Simulation summary

IrS<sub>2</sub> (space group Pnma, no. 62) by revPBE => cell volume per atom 17.4 Å^3/atom; vs experiment: volume = 16.54 Å³/atom (diffraction)
monoclinic KClO<sub>3</sub> by DFT (PBEsol) => cell volume per atom 17.4 Å^3/atom; vs experiment: volume = 17.05 Å³/atom (diffraction)
Ag<sub>8</sub>SiS<sub>6</sub> (space group Pna2<sub>1</sub>, no. 33) by AM05 (remark: it relaxed far from the starting structure) => cell volume per atom 19.2 Å^3/atom; vs experiment: volume = 19.59 Å³/atom (diffraction)
C15 NdIr<sub>2</sub> by BEEF-vdW => cell volume per atom 19.2 Å^3/atom; vs experiment: volume = 18.33 Å³/atom (diffraction)
hcp Co (space group P63/mmc) by vdW-DF2 => cell volume per atom 11.7 Å^3/atom; vs experiment: volume = 11.07 Å³/atom (diffraction)
LiI (space group Fm-3m, no. 225) by revPBE => cell volume per atom 28.8 Å^3/atom; vs experiment: volume = 27.00 Å³/atom (diffraction)
alpha-ThSi2-type LaSi<sub>2</sub> (space group I4<sub>1</sub>/amd, no. 141) by r2SCAN+D3 => cell volume per atom 21.5 Å^3/atom
LiTi<sub>2</sub>O<sub>4</sub> spinel by PBE+D3 => cell volume per atom 10.4 Å^3/atom; vs experiment: volume = 10.55 Å³/atom (diffraction)
spinel ZnCr<sub>2</sub>O<sub>4</sub> by DFT (r2SCAN) => cell volume per atom 10.3 Å^3/atom; vs experiment: volume = 10.32 Å³/atom (298 K, diffraction)
Be (space group P6<sub>3</sub>/mmc, no. 194) by LAK => cell volume per atom 7.9 Å^3/atom; vs experiment: volume = 8.11 Å³/atom (diffraction)
CaZn2P2 (space group P-3m1) by RPBE => cell volume per atom 20.0 Å^3/atom; vs experiment: volume = 19.31 Å³/atom (diffraction)
K2Mo3O10 (space group C2/c) by r2SCAN+D4 => cell volume per atom 15.9 Å^3/atom; vs experiment: volume = 16.02 Å³/atom (diffraction)
Nd10OSe14 (space group I41/acd) by optB88-vdW => cell volume per atom 25.8 Å^3/atom; vs experiment: volume = 25.10 Å³/atom (293 K, diffraction)
LiSrBO3 (space group P21/c) by BEEF-vdW => cell volume per atom 12.3 Å^3/atom; vs experiment: volume = 11.64 Å³/atom (diffraction)
Cs3Nb2AsSe11 (space group Cc) by DFT (PBEsol) => cell volume per atom 30.8 Å^3/atom; vs experiment: volume = 31.08 Å³/atom (diffraction)
CsCl-type IrAl by BEEF-vdW => cell volume per atom 13.8 Å^3/atom
MgTe2O5 (space group Pbcn) by r2SCAN0 => cell volume per atom 14.3 Å^3/atom; vs experiment: volume = 14.44 Å³/atom (295 K, diffraction)
AuSe (space group C2/m) by PBE+D3 => cell volume per atom 22.4 Å^3/atom; vs experiment: volume = 23.02 Å³/atom (diffraction)
type-IX clathrate Ba<sub>6</sub>Ge<sub>25</sub> by PBE0 => cell volume per atom 25.2 Å^3/atom
monazite LaPO<sub>4</sub> by MACE-MPA-0 (a learned potential that was trained on PBE), at its own relaxed structure and not DFT's => cell volume per atom 13.2 Å^3/atom; vs experiment: volume = 12.66 Å³/atom (diffraction)
LaAuSb<sub>2</sub> (space group P4/nmm, no. 129) by PBE+D3 => cell volume per atom 25.4 Å^3/atom; vs experiment: volume = 25.66 Å³/atom (diffraction)
orthorhombic perovskite NaOsO<sub>3</sub> by vdW-DF3-opt2 => cell volume per atom 10.8 Å^3/atom
B2 ZrRu (space group Pm-3m, no. 221) by PBE0 => cell volume per atom 17.2 Å^3/atom; vs experiment: volume = 17.21 Å³/atom (diffraction)
ErCl<sub>3</sub> (space group C2/m, no. 12) by DFT-LDA => cell volume per atom 27.4 Å^3/atom
PbBrF (space group P4/nmm, no. 129) by DFT-LDA => cell volume per atom 20.7 Å^3/atom; vs experiment: volume = 22.10 Å³/atom (diffraction)
NbCo3 (space group P63mc) by rVV10 => cell volume per atom 12.6 Å^3/atom
Ru2VGe (space group Fm-3m) by BLYP => cell volume per atom 14.3 Å^3/atom
K2Mg(CO3)2 (space group R-3m) by DFT (r2SCAN) => cell volume per atom 12.0 Å^3/atom
MnGeAs<sub>2</sub> (space group I-42d, no. 122) by RPBE => cell volume per atom 24.5 Å^3/atom
AlOCl (space group Pmmn, no. 59) by HSE06+D3 => cell volume per atom 14.5 Å^3/atom; vs experiment: volume = 16.71 Å³/atom (diffraction)
CdTe by RPBE => cell volume per atom 37.9 Å^3/atom; vs experiment: volume = 34.01 Å³/atom (diffraction)
C16 CuAl<sub>2</sub> by optB86b-vdW => cell volume per atom 14.7 Å^3/atom; vs experiment: volume = 14.96 Å³/atom (diffraction)